Formula & Space group & Case & Theory & Remark & Result & experimental value \\
\hline
Zn2Cl3Br & Pmm2 & S substituting for Cl (site 3 of 3), 1 in 12 & rVV10 & - & theoretical maximum bandgap in the neighbourhood of the Fermi energy 2.110 eV; theoretical energy separation between the highest filled and lowest empty states 0.471 eV & - \\
tetragonal Mo-Cr-Rh compound MoCr3Rh4 & I4/mmm & (100) facet, thickness t = 7.5 Å & PBEsol & not the ground state; doubtful & E_surf 3.02 J m-2 & - \\
Cu2HgSnTe4 & I-42m & V substituting for Sn, 1 in 4 & r2SCAN+rVV10 & - & substitution energy 0.04 eV & - \\
monoclinic Pd-Fe compound PdFe6 & C2/m & - & SCAN+rVV10 & - & average DOS within approximately ±0.4 eV of the Fermi level 0.582 states/eV per atom; spin polarisation in the vicinity of the Fermi level -52.23 %; largest atomic spin magnetic moment 2.824 Bohr magnetons & - \\
tetragonal CaYSe2 (calcium yttrium selenide) & P4/mmm & - & PBEsol & - & bulk modulus 70 GPa & - \\
wurtz-stannite CdCu2SiSe4 & - & substitutional Sn on the Si site (Sn(Si)), sublattice concentration 1/4 & PBEsol & - & substitution energy 0.38 eV & - \\
triclinic Sc3Te2Se2 & P-1 & - & HSE06 & - & average DOS within approximately ±0.4 eV of the Fermi level 0.277 states/eV per atom & - \\
trigonal ZnCd5STe5 & P3m1 & - & HSEsol & - & theoretical maximum bandgap in the neighbourhood of the Fermi energy 1.127 eV; theoretical energy separation between the highest filled and lowest empty states 1.127 eV & - \\
cubic SnNi2U & - & - & HSE06 & doubtful: a missing or small moment may come from starting with too little spin, or none & average DOS within approximately ±0.4 eV of the Fermi level 0.464 states/eV per atom & - \\
monoclinic KAuS3 (potassium gold sulfide) & C2/c & (001) facet, thickness t = 13.8 Å & r2SCAN+D3(BJ)-ATM & - & E_surf 0.20 J m-2 & - \\
monoclinic TaV2N (tantalum vanadium nitride) & C2/m & (001) facet, thickness t = 8.4 Å & LDA & - & average DOS within approximately ±0.2 eV of the Fermi level 0.985 states/eV per atom; spin polarisation in the vicinity of the Fermi level -10.58 %; largest atomic spin magnetic moment 0.719 Bohr magnetons & - \\
monoclinic Sb6SeTe8 & C2/m & free-standing 2D crystal, 2-layer & r2SCAN+D3(BJ) & - & EA 4.29 eV & - \\
Sr-Pd-Al compound SrPdAl3 & - & thin film exposing the (100) face, thickness of about 13 Å, with substitution of the outermost Al by Sn & PBEsol & - & WF 3.91 eV & - \\
orthorhombic La2Ni3AlGe4 (lanthanum nickel aluminum germanide) & C222 & substitutional In on the Ge site (In(Ge)) (site 1 of 3), sublattice concentration 1/12 & r2SCAN & - & average DOS within approximately ±0.4 eV of the Fermi level 0.412 states/eV per atom & - \\
wurtzite-derived MgGeN2 & - & substitutional Mn on the Ge site (Mn(Ge)), sublattice concentration 1/8 & TM & doubtful: it includes the strain energy of another functional's geometry & substitution energy 1.48 eV & - \\
ceria (CeO2) & - & (111) facet, thickness t = 15.6 Å & HSE06 & - & E_surf 0.78 J m-2 & CeO2 (Fm-3m): mean surface energy 1.16 J/m² (surface enthalpy, anhydrous surface, averaged over facets, calorimetry on nanoparticles) \\
antiperovskite InNi3N & - & substitutional Cd on the In site (Cd(In)), sublattice concentration 1/8 & PBEsol & - & average DOS within approximately ±0.4 eV of the Fermi level 0.501 states/eV per atom & - \\
tetragonal V-Cr compound V5Cr3 & P4/mmm & (110) facet, thickness t = 4.1 Å & r2SCAN+rVV10 & - & WF 4.80 eV & - \\
o-MAX AlMo2TiC2 & - & substitutional Pb on the Mo site (Pb(Mo)), sublattice concentration 1/16 & LDA & - & average DOS within approximately ±0.4 eV of the Fermi level 0.470 states/eV per atom & - \\
monoclinic AsS2 & P2_1 & substitutional Te on the S site (Te(S)) (site 6 of 8), with 6.25% tellurium & rVV10 & - & lattice parameter a 7.292 angstrom; unit-cell parameter b 10.28 angstrom; lattice constant c 7.960 angstrom; ⟨d⟩ from the doped site to its 2 NNs 2.678 angstrom; volume change per atom 3.540 % & - \\
orthorhombic Ti2MoGe6 (titanium molybdenum germanide) & C222 & - & LDA & - & volume per atom 14.9 Å³/atom & - \\
cubic Sc-Ru-Ir compound Sc2RuIr & Fm-3m & (110) facet, thickness t = 4.5 Å & PBEsol+DMFT & - & largest local d moment surviving at long times in the paramagnet 0.242 Bohr magnetons; largest instantaneous d-shell magnetic moment 1.466 Bohr magnetons; quasiparticle mass renormalisation 1.157 & - \\
WSTe & - & substitutional In on the W site (In(W)) (6-fold site) in a sheet, sublattice concentration 1/12 & HLE16 & - & WF 6.07 eV & - \\
CuAu-ordered InCuS2 & P-4m2 & - & r2SCAN+D3(BJ) & - & ΔH_f -0.69 eV per atom & InCuS2 (I-42d): formation enthalpy -0.574 eV per atom (give or take 0.034, from 902 to 1,110 K, by Knudsen-cell mass spectrometry) \\
Si7C5Ge2 & Imm2 & - & r2SCAN & - & lattice parameter a 3.122 angstrom; unit-cell parameter b 24.12 angstrom; lattice constant c 4.699 angstrom & - \\
In4PAsSb2 & I-42m & - & r2SCAN & - & lattice parameter a 6.278 angstrom; lattice constant c 12.59 angstrom & - \\
HfZr2TaS8 & C2/m & - & HISS & - & average DOS within approximately ±0.4 eV of the Fermi level 0.218 states/eV per atom & - \\
trigonal Ni-Cu-Al compound Ni2Cu4Al9 & P-3m1 & neutral Al-on-Cu antisite defect (Al(Cu)) (next to 8 Al and 3 Cu), 45-atom supercell, referenced to the pure elements & LDA & doubtful: it includes the strain energy of another functional's geometry & E_form 1.90 eV & - \\
orthorhombic SnSiGe2 & Amm2 & - & r2SCAN & - & lattice parameter a 4.111 angstrom; unit-cell parameter b 8.273 angstrom; lattice constant c 11.69 angstrom & - \\
hexagonal Pt-Sn-Bi compound Pt2SnBi & P-6m2 & (11-20) facet, thickness t = 6.4 Å & HSE06 & - & WF 4.46 eV & - \\
cubic W-Cr-Fe-Al compound WCrFeAl & F-43m & (110) facet, thickness t = 4.1 Å & HSEsol & doubtful & WF 5.03 eV & - \\
ZnTi2N MAX phase & - & substitutional Sb on the Zn site (Sb(Zn)), sublattice concentration 1/8 & PET-MAD-S 1.6 (machine-learned potential) & - & substitution energy -0.79 eV & - \\